When Rb2PbCdBr4Cl2 [No. 14] is calculated with HSE, the calculated electronic band gap is 3.4 eV.
We ran r²SCAN on Zr5Al4 [No. 193] and found that its total magnetic moment per atom is 0.0 μB per atom.
We ran optB86b-vdW on diyttrium tritelluride (Y2Te3) [No. 115] and found that its ρ_calc is 6.01 g cm⁻³, its energy above the convex hull of competing phases is 17 meV per atom and its DOS(EF) is 0.03 per eV per atom.
When InGa3Al3 [No. 107] is calculated with r²SCAN, the √⟨v_F²⟩ is 12.80 10⁵ m/s.
When hafnium(IV) sulfide (HfS2) [No. 194] is calculated with r²SCAN+D4 with the gap of HSE06 (remark: the shortest wavelength that was tried), the shortest wavelength with anomalous dispersion in a waveguide is 1339 nm.
When Sc2SnSbTe2 [No. 115] is calculated with r²SCAN+rVV10, the total magnetic moment per atom is 0.0 μB per atom.
We ran r²SCAN on the (112) surface of Nd2SnS4 [I-42d] and found that its surface energy per unit area is 0.5 J/m2.
We ran DD-RSH-CAM with spin-orbit coupling on RbBiO2 [C2/c] and found that its calculated electronic band gap is 4.0 eV.
When HoCuO3 [Pnma] is calculated with r²SCAN+U, the enthalpy of formation is -2.3 eV atom⁻¹.
When sodium cuprate(III) (NaCuO2) [No. 59] is calculated with r²SCAN+U, the shear modulus μ is 50 GPa and the tensile modulus is 123 GPa.
When CoRh2 [No. 8] is calculated with r²SCAN, the shear modulus μ is 111 GPa and the tensile modulus is 289 GPa.
We ran strained cells' stresses (r²SCAN) on wurtzite BeTe [P63mc] (temperature: 300, bands: hse06, carriers: holes, doping: 19) and found that its longitudinal elastic constant supplied to AMSET is 116 GPa.
We ran MPB, on r²SCAN+rVV10 with the gap of HSE06 on ordered In0.25Al0.75As [No. 121] and found that its shortest wavelength with anomalous dispersion in a waveguide is 730 nm.
We ran r²SCAN on high-temperature lanthanum orthoborate and found that its V/N is 13 A^3/atom. When it is measured, the volume is 12.86 Å³/atom (diffraction).
When Cu3SeS2 [No. 164] is calculated with r²SCAN, the total magnetic moment per atom is 0.0 μB per atom.
When Zn3Ge2Te5 [No. 8] is calculated with an independent-particle absorption spectrum (r²SCAN, shifted to HSE06's gap), the calculated optical absorption edge minus bandgap is 0.02 eV, the Δn(589 nm) is 0.733 and the n(589 nm) is 3.95.
When AgInTe2 [I-42d] (temperature: 600, bands: hse06, carriers: electrons, doping: 19) is calculated with perturbation theory (r²SCAN), the ion-clamped dielectric constant passed to AMSET is 9.7.
When CsSm5Te8 [No. 12] is calculated with r²SCAN+rVV10, the enthalpy of formation is -1.7 eV atom⁻¹.
When Rh13Ag3In14 [No. 123] is calculated with r²SCAN, the total magnetic moment per atom is 0.0 μB per atom.
When ε-dititanium nitride [No. 136] is calculated with GGA-PBEsol, the shear modulus μ is 128 GPa and the tensile modulus is 321 GPa.
We ran r²SCAN on Li3Sc2Al15 [No. 166] and found that its total magnetic moment per atom is 0.0 μB per atom.
We ran r²SCAN on magnesium thioaluminate (MgAl2S4) [No. 82] and found that its V/N is 22 A^3/atom. Measurements on MgAl2S4 (Pnma) find a volume of 19.10 Å³/atom (diffraction).
When the (10-11) surface plane of Mn3Pt [No. 194] is calculated with r²SCAN, the surface energy per unit area is 1.8 J/m2.
We ran r²SCAN+rVV10 on NaBi3S4 [No. 221] and found that its V/N is 24 A^3/atom.
We ran r²SCAN+rVV10 on Ga5SbTe2 [I-42m] and found that its ρ_calc is 5.36 g cm⁻³ and its cohesive energy is 3.08 eV atom⁻¹.
We ran r²SCAN+rVV10 on Li2InGa2Ge2As [No. 156] and found that its V/N is 20 A^3/atom.
We ran Boltzmann equation in PET-MAD, on a structure that the potential relaxed and DFT didn't on BeAlBS4 [No. 82] (temperature: 300, grain: 20) and found that its MLIP-BTE ⟨κ_lat⟩ at room temperature is 31.93 W/(m K), its κL along the highest-κL direction (BTE, MLIP, 300 K) is 39.21 W/(m K), its MLIP-BTE phonon thermal conductivity at room temperature, minimised over all directions is 28.29 W/(m K), its ratio of largest to smallest principal lattice thermal conductivity at room temperature from the phonon Boltzmann equation with a machine-learnt potential is 1.39, its direction-averaged LTC in the isotopically pure limit at room temperature (MLP-based phonon BTE) is 32.55 W/(m K) and its average fractional linewidth Γ/ω at room temperature from the phonon BTE with an ML potential is 0.50 %.
When the (110) surface of Pt6HfO8 [Fm-3m] is calculated with r²SCAN (remark: may be polar), the surface energy per unit area is 1.3 J/m2.
We ran DD-RSH-CAM on Mg5Al6O14 [P-1] and found that its calculated electronic band gap is 8.8 eV.
We ran AMSET without the carriers' screening of phonons (r²SCAN's bands fitted to HSE06's, with spin-orbit coupling) on Mg2HgS3 [No. 43] and found that its relative contribution of polar optical phonons to hole scattering in the pure crystal at 900 K is 95 %, its p-type power factor anisotropy at 900 K (AMSET, best-axis peak over worst-axis value at the same doping) is 2.1, its maximum p-type power factor along the best axis at 900 K from AMSET is 4.3 μW/(cm K²), its electrical conductivity σ computed with AMSET for 10¹⁹ cm⁻³ hole doping at 900 K is 1 S/cm and its AMSET-calculated mobility at 900 K for a hole concentration of 10¹⁹ cm⁻³ is 1 cm2/V·s.
We ran r²SCAN+rVV10 on YScTe6 [No. 38] and found that its spectral width of the hyperbolic region is 1.61 eV, its C* is 7, its CIELAB L* is 74, its CIELAB a* is 2, its b* value is 7 and its lowest principal plasma energy is 0.61 eV.
When TlBa6Zr6SbO21 [No. 148] is calculated with r²SCAN, the shear modulus μ is 99 GPa and the tensile modulus is 247 GPa.